Calculated properties

Crystal & Space group & Functional & Result & experimental value \\
\hline
TaSiC2 & No. 156 & DFT (PBE) & C33 398.2 GPa; C44 50.58 GPa; Poisson's ratio (Voigt–Reuss–Hill average) 0.308; polycrystalline P-wave velocity 6.414 km s⁻¹; transverse elastic wave velocity in the polycrystal 3.375 km s⁻¹; Debye temperature derived from elastic moduli 485.8 K & - \\
phenacite-type Ge3N4 & - & DFT (PBE) & C33 385.2 GPa; C44 65.64 GPa; Poisson's ratio (Voigt–Reuss–Hill average) 0.303; estimated Vickers hardness (empirical correlation) 11.91 GPa; polycrystalline P-wave velocity 7.399 km s⁻¹; transverse elastic wave velocity in the polycrystal 3.930 km s⁻¹ & Ge3N4 (Fd-3m): Vickers hardness 28 GPa (load 1 N) \\
AlBNSb & R3m & PBE+D3(BJ) & C33 261.5 GPa; C44 40.75 GPa; Poisson's ratio (Voigt–Reuss–Hill average) 0.272; polycrystalline P-wave velocity 6.240 km s⁻¹; transverse elastic wave velocity in the polycrystal 3.491 km s⁻¹; Debye temperature derived from elastic moduli 474.6 K & - \\
rutile GeO2 & - & DFT-LDA & C33 564.4 GPa; C44 152.4 GPa; Poisson's ratio (Voigt–Reuss–Hill average) 0.262; polycrystalline P-wave velocity 8.380 km s⁻¹; transverse elastic wave velocity in the polycrystal 4.759 km s⁻¹; Debye temperature derived from elastic moduli 751.8 K & C33 599.4 GPa (rutile structure, 298 K), C44 161.5 GPa (single crystal, ultrasonics), Poisson's ratio 0.256 (rutile, 293 K, Hill average of single-crystal elastic constants, ultrasonic pulse), longitudinal speed of sound 8.56 km/s (rutile, 298 K), transverse speed of sound 4.9 km/s (rutile, 298 K), Debye temperature 870 K (tetragonal) \\